Simulation summary

With r2SCAN, we obtain for HfTi2P in Cmcm a calculated E_gap of 0.00 eV.
Calculations on MnSb3C8N8H20F24 in P1 with HSE06 yield a calculated minimum direct band gap of 1.76 eV.
With r2SCAN, we obtain for VS4I in P-1 a bulk modulus B0 of 12 GPa.
With r2SCANh, we obtain for T2-MgAl2C2 a calculated minimum direct band gap of 3.96 eV, a density of 3.00 g/cm3 and an E_hull (compound itself excluded from the hull) of -36 meV/atom.
Calculations on grumiplucite (Bi2HgS4) with G₀W₀@r2SCAN (with r2SCAN's spin-orbit coupling added) yield a calculated energy difference between the lowest direct and fundamental quasiparticle gaps (G₀W₀ including spin–orbit coupling) of 0.00 eV.
With r2SCAN, we obtain for YCoAsO in P4/nmm (remark: the magnetic order is undecided) a maximum local magnetic moment of 0.59 μ_B, a magnetization of 0.11 T, a modulus of the electron spin polarization P(EF) of 35 % and a FM stabilisation energy against the most favourable competing order of 0.0 meV per magnetic atom.
With HSE06, we obtain for cubic LaOF in F-43m a formation enthalpy of -3.95 eV/atom. In the lab, LaOF (R-3m) shows a formation enthalpy of -4.184 eV/atom (powder, 298 K, oxide melt drop solution calorimetry).
With r2SCAN, we obtain for ZrBeAsP in Cc a density of 4.80 g/cm3, a crystal binding energy relative to isolated atoms of 4.56 eV/atom and a density of states at the Fermi energy of 0.105 per eV per atom.
Calculations on Zn8Ge8Sb15S in C2 with HSEsol yield a formation enthalpy of -0.04 eV/atom.
With r2SCAN+rVV10, we obtain for HgV2O6 in Pbcn a magnetization M of 0.00 μ_B/atom.
With HSE06, we obtain for Ga2V4O9 in P-3c1 a calculated minimum direct band gap of 2.34 eV.
Calculations on Cu on Cd's site in MgCd3S4 in P-43m with the study of a defect (r2SCAN+rVV10, along one configuration coordinate) yield a full width at half maximum of the defect emission at room temperature of 0.27 eV and a total Huang-Rhys (HR) factor of the defect centre of 8.7.